Simulation summary

Task: estimate the r2SCAN result for gamma-TaNO.
Answer: calculated band gap 2.61 eV
Experimentally, it has a band gap of 2.03 eV (powder, optical).

Q: What does LDA give for tetragonal MgNb2Rh3 (space group P4/mmm, tetragonal) (remark: doubtful: the average over energy may be far from the value at the Fermi level itself, and can even change the other way)?
A: The density of states within about 0.2 eV of the Fermi energy is 0.887 states/eV per atom.

Task: estimate the SevenNet-l3i5 (machine-learned potential) result for famatinite Cu3SbS4 (space group I-42m) (-2% uniaxial strain along [100]) (remark: without LO-TO splitting).
Answer: ω_max(Γ) 307 cm^-1
Experiment gives Cu3SbS4 (I-42m) a highest zone-centre phonon of 340 cm⁻¹ (nanostructure, micro-Raman).

Q: What does r2SCAN give for monoclinic Rb2AuCuSe2 (space group C2/m, monoclinic) (remark: without LO-TO splitting)?
A: The ω_max(Γ) is 309 cm^-1.

Q: What does r2SCAN give for trigonal Sc3InAl2N6 (space group P-3m1, trigonal)?
A: The formation energy is -1.46 eV per atom.

Q: What does PBEsol give for FrPdSe2 (space group Cmcm)?
A: The frequency of the lowest Γ-point optical mode (negative values denote imaginary frequencies) is 10.30 cm^-1.

Q: What does MACE-MPA-0 (machine-learned potential) give for rhombohedral In2Au3As5 (space group R3m, rhombohedral) (at the lattice parameters of In2Au3Sb5) (remark: without LO-TO splitting)?
A: The ω_max(Γ) is 145 cm^-1.

Q: What does OFR2 give for orthorhombic Co2C (space group Pnnm, orthorhombic) (-1.2% strain applied along the [100] axis)?
A: The calculated band gap is 0.00 eV.

Q: What does HSE06 give for wurtzite InP (space group P63mc, hexagonal)?
A: The calculated minimum direct band gap is 1.438 eV.
Measurements on InP (P63mc) find a band gap of 1.42 eV (nanostructure, 300 K, photoluminescence).

Task: estimate the OFR2 result for La2Au (space group Fm-3m).
Answer: density of states within about 0.2 eV of the Fermi energy 1.743 states/eV per atom

Q: What does vdW-DF-C09 give for GaPS2Se2 (space group C2) (remark: doubtful: it includes the strain energy of another functional's geometry)?
A: The formation energy is -0.43 eV per atom.

Task: estimate the r2SCAN result for cubic CsSbF6 (space group Fm-3m, cubic).
Answer: frequency of the lowest Γ-point optical mode (negative values denote imaginary frequencies) -32.52 cm^-1

Task: estimate the PBEsol result for orthorhombic NiCu3 (space group Cmmm, orthorhombic).
Answer: volume per atom 11.0 Å³/atom

Q: What does r2SCAN give for tetragonal MoNi2Al (space group P4/mmm, tetragonal)?
A: The ρ(300 K) is 21.1 uOhm cm.

Q: What does r2SCAN give for monoclinic Cu2PbSTeSe (space group P21, monoclinic)?
A: The calculated band gap is 0.00 eV.

Q: What does r2SCAN give for Cu2MgSiSe2Te2 (space group C2)?
A: The calculated minimum direct band gap is 1.192 eV.

Q: What does HSE06 give for trigonal AgAlSe2 (space group P3m1, trigonal) (+1.5% axial strain along [1-100] at fixed cross-section)?
A: The calculated band gap is 1.83 eV.
Measurements on unstrained AgAlSe2 (chalcopyrite, I-42d) find a band gap of 2.55 eV.

Q: What does LDA (VWN) give for tetragonal Sc2PtAg (space group P4/mmm, tetragonal)?
A: The calculated band gap is 0.00 eV.

Task: estimate the r2SCAN result for A15 Ta3Au (space group Pm-3n, cubic) (-0.5% strain applied along the [001] axis).
Answer: frequency of the lowest Γ-point optical mode (negative values denote imaginary frequencies) 75.80 cm^-1

Task: estimate the PBEsol result for RbKPdBr4 (space group Pmmm) (at 3 GPa).
Answer: calculated band gap 1.01 eV

Q: What does AM05 give for NbPdGe (space group I4mm)?
A: The formation energy is -0.33 eV per atom.

Q: What does TASK give for Co4N (space group Pm-3m) (-1.5% biaxial strain in the (111) plane)?
A: The density of states within about 0.2 eV of the Fermi energy is 0.897 states/eV per atom, the spin polarisation near the Fermi level is -87.36 % and the maximum site-projected spin moment is 2.063 μB.
When Co4N (Pm-3m) is measured, the ordered moment is 1.48 μB (film, for Co, 300 K, XMCD).

Q: What does MACE-MPA-0 (machine-learned potential) give for Mg4Cd2TeSe5 (space group P1) (-1% uniaxial strain along [001])?
A: The E(ε) − E(0) is 0.401 meV/atom and the uniaxial stress (tension positive) is -0.435 GPa.

Q: What does LDA give for rhombohedral Mg4SSeTe2 (space group R3m, rhombohedral)?
A: The calculated band gap is 1.55 eV.